Experimentally, unstrained GaSb (sphalerite, F-43m) has a band gap of 0.72 eV (at Γ). When zinc-blende GaSb (+0.75% uniaxial strain along [111]) is calculated with DFT-PBE (remark: doubtful: the gap is so narrow that the bands may be crossed or inverted), the theoretical direct gap Eg,dir is 0.027 eV. When ordered In₀.₅Al₀.₅P (#156) (-1.5% biaxial strain in the (0001) plane) is calculated with GFN1-xTB (tight binding), the average volume per atom is 23.3 A^3/atom. When rhombohedral GeTe (-2% biaxial strain in the (0001) plane) is calculated with revPBE, the CBM effective mass is 0.36 m_0. When ordered Nb₀.₅Ta₀.₅Mo (#225) is calculated with PET-MAD-S 1.6 (machine-learned potential), the average volume per atom is 16.8 A^3/atom. We ran DFT-PBEsol on LiO3Br (R3m) and found that its lowest optical phonon frequency at Γ (imaginary shown as negative) is -26.93 cm^-1, its orientationally averaged electronic relative permittivity εr,∞ is 2.897, its long-wavelength refractive index n∞ averaged over polarisation directions is 1.702 and its refractive index difference ne − no is -0.122. When TiSi₃C₄ (#115) (-1% biaxial strain in the (001) plane) is calculated with HSEsol, the theoretical direct gap Eg,dir is 2.152 eV. We ran DFT (LDA) on CoAl₃ intermetallic (#123) (remark: without LO-TO splitting) and found that its ω_max(Γ) is 323 cm^-1. When CoRuAl₂ intermetallic (#123) (1 + 1 superlattice) is calculated with DFT-PBEsol, the basal-plane ρλ is 9.364 10⁻¹⁶ Ω m², the c-axis resistivity–mean free path product is 10.45 10⁻¹⁶ Ω m², the Voigt-Reuss-Hill Poisson ratio ν_VRH is 0.257, the aggregate compressional wave velocity VP is 7.058 km s⁻¹, the aggregate shear-wave velocity VS is 4.036 km s⁻¹ and the θD^el is 578.5 K. When NaHF2 (R-3m) is calculated with PET-OMAD-S (machine-learned potential), the bulk modulus K is 31 GPa. When w-BN (-1.6% biaxial strain in the (11-20) plane) is calculated with DFT-PBE, the CBM effective mass is 0.40 m_0. When TiAlCN (#160) is calculated with DFT-PBEsol (remark: doubtful), the electron-phonon resistivity at 300 K is 91.4 uOhm cm. In the lab, ZnSe (wurtzite, P63mc) at ambient pressure shows a band gap of 2.8 eV (300 K, direct). We ran HSE06@PBE on wurtzite ZnSe (at 0.5 GPa) and found that its theoretical energy band gap is 2.46 eV. Experimentally, MgO (Fm-3m) has a band gap of 7.7 eV (direct, optical). We ran DFT (r2SCAN) on B4 MgO and found that its theoretical energy band gap is 4.19 eV. In the lab, ScN (rock-salt, Fm-3m) shows a smallest direct gap of 2.1 eV. We ran PBE0 on h-ScN (#194) and found that its theoretical direct gap Eg,dir is 2.994 eV. In experiments on unstrained ZnO (wurtzite, P63mc), the hole mass is 0.59 m_e (single value). When ZnO (F-43m) (+2.4% uniaxial strain along [110], other dimensions held) is calculated with DFT (r2SCAN), the hole effective mass (harmonic mean over directions) is 0.493 m_0, the strain energy per atom is 4.616 meV per atom and the uniaxial stress σ (positive in tension) is 5.173 GPa. In the lab, unstrained Zr2Ni (I4/mcm) shows a volume of 18.32 Å³/atom (diffraction). When Zr₂Ni intermetallic (#140) (+2.4% uniaxial strain along [100]) is calculated with PET-OMAD-S (machine-learned potential), the average volume per atom is 17.8 A^3/atom. When ordered AlSb₀.₂₅As₀.₇₅ (#121) is calculated with GFN1-xTB (tight binding), the G_VRH is 24.59 GPa, the VRH Young's modulus is 65.90 GPa, the elastic stiffness constant C11 is 89.46 GPa, the elastic stiffness constant C12 is 58.29 GPa, the elastic stiffness constant C13 is 58.34 GPa and the elastic stiffness constant C33 is 88.64 GPa. Experiment gives Li3Sb (Fm-3m) a band gap of 1.25 eV (β). When lithium antimonide (Li₃Sb) (#225) is calculated with GW (G₀W₀@PBE), the theoretical energy band gap is 1.36 eV. When gallium chloride (GaCl₃) (#167) is calculated with DFT-PBEsol (remark: without LO-TO splitting), the ω_max(Γ) is 310 cm^-1. We ran DFT (r2SCAN) on hcp Ag (remark: without LO-TO splitting) and found that its ω_max(Γ) is 166 cm^-1. We ran PET-MAD-S 1.6 (machine-learned potential) on AuIn2 (Fm-3m) (+3% biaxial strain in the (111) plane) and found that its lowest optical phonon frequency at Γ (imaginary shown as negative) is 98.78 cm^-1. When rubidium nitride (RbN₃) (#123) is calculated with r2SCAN+D3(BJ), the theoretical energy band gap is 4.24 eV. In the lab, MgS (Fm-3m) shows a static permittivity of 11 (rock salt). We ran DFT-PBEsol on rock-salt MgS and found that its εs is 14.5. We ran DFT (r2SCAN) on Nb₃CN₂ (#139) (remark: without LO-TO splitting) and found that its ω_max(Γ) is 660 cm^-1.